DFT results

Zn3Zr2Ti in #123
functional: DFT-PBEsol
C33: 154.5 GPa
C44: 86.34 GPa
Voigt-Reuss-Hill Poisson ratio ν_VRH: 0.310
longitudinal wave velocity of the polycrystalline aggregate: 5.215 km s⁻¹
transverse wave speed cT in a polycrystalline solid: 2.736 km s⁻¹
Debye temperature from elastic constants: 355.4 K

Ag2Au2CaBa in #164
functional: DFT-HSE06
C33: 56.28 GPa
C44: 16.92 GPa
Voigt-Reuss-Hill Poisson ratio ν_VRH: 0.326
longitudinal wave velocity of the polycrystalline aggregate: 2.926 km s⁻¹
transverse wave speed cT in a polycrystalline solid: 1.487 km s⁻¹
Debye temperature from elastic constants: 166.5 K

Zn3Ni2Zr in #191
functional: DFT-PBEsol
C33: 265.3 GPa
C44: 69.47 GPa
Voigt-Reuss-Hill Poisson ratio ν_VRH: 0.303
longitudinal wave velocity of the polycrystalline aggregate: 5.469 km s⁻¹
transverse wave speed cT in a polycrystalline solid: 2.908 km s⁻¹
Debye temperature from elastic constants: 403.4 K

SnRbSb in #160
functional: DFT-PBEsol
C33: 39.81 GPa
C44: 13.78 GPa
Voigt-Reuss-Hill Poisson ratio ν_VRH: 0.246
longitudinal wave velocity of the polycrystalline aggregate: 2.971 km s⁻¹
transverse wave speed cT in a polycrystalline solid: 1.724 km s⁻¹
Debye temperature from elastic constants: 169.3 K

CoCsO2 in #129
functional: HISS
remark: not the ground state
C33: 14.21 GPa
C44: 13.64 GPa
maximum spin magnetic moment on a single atom: 2.978 Bohr magnetons
Voigt-Reuss-Hill Poisson ratio ν_VRH: 0.243
measured: CoCsO2 (Cmce): ordered moment = 2.628 μB (for Co, 300 K, neutron powder diffraction)

CdSrS2O8 in #148
functional: DFT-PBEsol
C33: 72.62 GPa
C44: 34.43 GPa
Voigt-Reuss-Hill Poisson ratio ν_VRH: 0.299
longitudinal wave velocity of the polycrystalline aggregate: 4.763 km s⁻¹
transverse wave speed cT in a polycrystalline solid: 2.551 km s⁻¹
Debye temperature from elastic constants: 365.8 K

Zr2AgAs4 in P-4m2
functional: DFT-HSE06
C33: 125.8 GPa
C44: 45.21 GPa
Voigt-Reuss-Hill Poisson ratio ν_VRH: 0.266
longitudinal wave velocity of the polycrystalline aggregate: 4.923 km s⁻¹
transverse wave speed cT in a polycrystalline solid: 2.780 km s⁻¹
Debye temperature from elastic constants: 340.6 K

CdCa2P2 in #156
functional: DFT-PBEsol
C33: 60.25 GPa
C44: 40.99 GPa
Voigt-Reuss-Hill Poisson ratio ν_VRH: 0.263
longitudinal wave velocity of the polycrystalline aggregate: 5.062 km s⁻¹
transverse wave speed cT in a polycrystalline solid: 2.871 km s⁻¹
Debye temperature from elastic constants: 332.1 K

SnZrSe3Te in #156
functional: rVV10
C33: 37.19 GPa
C44: 5.27 GPa
Voigt-Reuss-Hill Poisson ratio ν_VRH: 0.318

TaNa2FrO4 in #121
functional: HISS
C33: 54.52 GPa
C44: 15.02 GPa
Voigt-Reuss-Hill Poisson ratio ν_VRH: 0.302
longitudinal wave velocity of the polycrystalline aggregate: 3.390 km s⁻¹
transverse wave speed cT in a polycrystalline solid: 1.806 km s⁻¹
Debye temperature from elastic constants: 227.1 K

TaMoRu3Ag3 in P-6m2
functional: DFT-PBEsol
C33: 395.1 GPa
C44: 79.13 GPa
Voigt-Reuss-Hill Poisson ratio ν_VRH: 0.337
longitudinal wave velocity of the polycrystalline aggregate: 5.322 km s⁻¹
transverse wave speed cT in a polycrystalline solid: 2.639 km s⁻¹
Debye temperature from elastic constants: 357.4 K

Sn4S5 in #87
functional: DFT (LDA)
C33: 121.5 GPa
C44: 15.05 GPa
Voigt-Reuss-Hill Poisson ratio ν_VRH: 0.318
longitudinal wave velocity of the polycrystalline aggregate: 4.174 km s⁻¹
transverse wave speed cT in a polycrystalline solid: 2.158 km s⁻¹
Debye temperature from elastic constants: 250.1 K